crystal & symmetry & case & measured & method & remark & result \\
\hline
palladium oxide & P63mc & - & PdO (P42/mmc): density = 8.31 g/cm³ & r²SCAN & - & ρ_calc 8.257 g cm⁻³; nearest-neighbor distance averaged over all atoms 1.956 angstrom; a-axis length 2.940 angstrom; c-axis lattice parameter 6.578 angstrom; minimum distance from Pd to any other atom 1.956 angstrom \\
Ni3PbTeO8 & Fdd2 & - & - & PBE+U & - & magnetic moment 0.0 μB/atom \\
rock-salt cesium chloride & - & - & CsCl (Pm-3m): band gap = 8.1 eV & HSE & - & calculated min. direct gap 6.373 eV \\
Fe2NNiO & I4mm & -2.4% (100) biaxial strain, out-of-plane dimension fixed & - & GGA-PBE & - & magnetic moment 1.3 μB/atom \\
CMn8N & Fm-3m & - & - & GGA-PBE & doubtful & ρ_calc 7.289 g cm⁻³; nearest-neighbor distance averaged over all atoms 2.029 angstrom; a-axis length 7.514 angstrom; Mn-site bond distance averaged over the first neighbor shell 2.397 angstrom \\
ordered Ge0.5625Si0.4375 & P3m1 & (10-10) in-plane biaxial strain of +0.5% & - & GGA-PBE & - & volume 22 A^3/atom \\
platinum & Im-3m & - & Pt (fcc, Fm-3m): density = 21.4 g/cm³ (293 K) & GGA-PBE & - & ρ_calc 20.55 g cm⁻³; nearest-neighbor distance averaged over all atoms 2.736 angstrom; a-axis length 3.159 angstrom; minimum distance from Pt to any other atom 2.736 angstrom \\
Na2SiO3 & Cmc21 & +1% biaxial strain in the (010) plane & - & GGA-PBEsol & - & effective mass of electrons 0.46 m₀ \\
FeNa4O3 & Cc & - & - & r²SCAN & - & magnetic moment 0.0 μB/atom \\
Ni2PdIn3 & Cmmm & +3% biaxial strain in the (001) plane & - & r²SCAN & - & a-axis length 5.575 angstrom; lattice constant b 9.495 angstrom; c-axis lattice parameter 4.293 angstrom; ρ_calc 8.305 g cm⁻³; nearest-neighbor distance averaged over all atoms 2.677 angstrom; smallest first-neighbour distance of palladium 2.753 angstrom \\
K3NbO9Ta2 & P4/mmm & +2.25% [100]/[001] shear strain & - & r²SCAN & - & effective mass of electrons 0.44 m₀ \\
Cs2CrCl4 & I4/mmm & +2% biaxial strain in the (001) plane, other dimensions held & - & GGA-PBE & - & total density of states (TDOS) at EF 0.127 states/eV per atom; spin polarisation in the vicinity of the Fermi level 100 %; maximum site-projected spin moment 4.136 μ_B; strain-induced change in total energy 3.196 meV/atom; average of the two in-plane principal stresses (tension taken as positive) 0.783 GPa \\
MoSeTe & P-3m1 & (0001) in-plane biaxial strain of -1.2% & - & PET-OMAD-S+D3(BJ) (machine-learned potential) & without LO-TO splitting & highest Γ-point phonon frequency 330 cm-1 \\
zirconium nitride & P63/mmc & ε_[0001] = -1%, uniaxial & unstrained ZrN (Fm-3m): volume = 11.99 Å³/atom (diffraction) & SevenNet-l3i5 (machine-learned potential) & - & volume 12 A^3/atom \\
Cd3Mg2O8Zn3 & P3m1 & (11-20) in-plane biaxial strain of +2.4% & - & SevenNet-0 (machine-learned potential) & - & strain-induced change in total energy 7.649 meV/atom; average of the two in-plane principal stresses (tension taken as positive) 3.746 GPa \\
MoP2V & P3m1 & - & - & GGA-PBE & - & E_f -0.8 eV/atom \\